Simulation summary

Task: estimate the rev-vdW-DF2 result for the (010) surface of AuGaS2 [Cc] (16.8 Å film).
Answer: calculated band gap 1.49 eV

Task: estimate the HSE06+D3 result for a two-dimensional (2D) nanosheet of Hf2 S1 Se3 [Pmn2<sub>1</sub>] (3 layers).
Answer: calculated band gap 1.19 eV
As measured, bulk Hf2 S1 Se3 (alloy, P-3m1) has a band gap of 1.35 eV (300 K, optical absorption edge).

Q: What does DFT-PBEsol give for FePt3Ni2 [P-1]?
A: The density of states within about 0.4 eV of the Fermi level is 1.103 states/eV per atom, the spin polarisation near the Fermi level is -36.92 % and the largest spin moment on one atom is 3.045 μB.

Q: What does LDA+U give for substitutional Cr on the vanadium site (Cr<sub>V</sub>) in O5 Sr1 V2 [Pmmn] (1 in 8)?
A: The calculated widest gap near the Fermi level is 0.758 eV and the calculated gap between filled and empty levels is 0.758 eV.